Q: What does phonons alone in r2SCAN, at 300 K give for AuCd3 (Pm-3m)?
A: The mean free path of electrons at 300 K in r2SCAN is 13.5 nm.

Q: What does r2SCAN+rVV10 give for Cl1 I1 O1 Ta1 (C2/m, monoclinic)?
A: The formation energy is -1.8 eV/atom.

Task: estimate the r2SCAN+rVV10 result for Li3Be2I7 (C2).
Answer: volume 32 Å³/atom

In experiments on B2 O3 (α, hexagonal, P3121), the band gap is 9.0 eV.
Q: What does r2SCAN give for B2 O3 (Fdd2, orthorhombic)?
A: The calculated band gap is 6.4 eV.

Q: What does HSE06 give for manganese niobium oxide (Mn3NbO6) (P1, triclinic)?
A: The calculated least direct gap is 1.77 eV.

Q: What does r2SCAN give for Mg1 O6 Si2 Zn1 (C2/c, monoclinic)?
A: The mean electron effective mass is 0.40 m_e.

Q: What does r2SCAN give for beta-K2CO3 (C2/c)?
A: The electronic permittivity is 2.29, the lowest optical vibration is 61 cm⁻¹, the highest vibration at Γ, with the longitudinal shift is 1513 cm⁻¹ and the polar coupling factor 1/ε∞ − 1/ε0 is 0.287.

Task: estimate the r2SCAN+rVV10 with independent particles and r2SCAN+rVV10's gap result for K2SiAs2 (Ibam).
Answer: electronic permittivity by independent particles 6.57 and spread of the onset of absorption between polarisations 0.39 eV

Task: estimate the r2SCAN+rVV10 result for cesium platinum phosphide (Cs2PtP2) (Cmcm, orthorhombic).
Answer: net magnetic moment 0.0 μB/atom

Q: What does r2SCAN+rVV10 give for Cl1 H2 N1 Zn1 (I212121, orthorhombic)?
A: The net magnetic moment is 0.0 μB/atom.

Task: estimate the r2SCAN result for lithium calcium rhodium nitride (Li3Ca4RhN4) (Pm, monoclinic).
Answer: volume 14 Å³/atom

Q: What does r2SCAN+rVV10 give for lithium calcium nitride (LiCa3N) (P63/mmc, hexagonal)?
A: The volume is 28 Å³/atom.

Q: What does LDA give for O1 Sr1 Te1 Zn1 (R3m, rhombohedral)?
A: The net magnetic moment is 0.0 μB/atom.

In the lab, MgF2 (rutile, P42/mnm) shows a highest zone-centre phonon of 511.2 cm⁻¹ (single crystal, 300 K, Raman spectroscopy).
Q: What does r2SCAN+rVV10 give for MgF2 (I41/amd) (remark: without LO-TO splitting)?
A: The highest zone-center phonon frequency is 541 cm-1.

Q: What does r2SCAN give for the Hf-Cu compound HfCu (Pm-3m, cubic)?
A: The formation energy is -0.1 eV/atom.

Q: What does r2SCAN give for the Ti-W-Tc compound TiWTc2 (F-43m, cubic)?
A: The density is 11.90 g/cm³, the energy above competing phases is 291 meV/atom, the cohesive energy is 6.46 eV/atom and the states at Fermi level is 0.84 per eV per atom.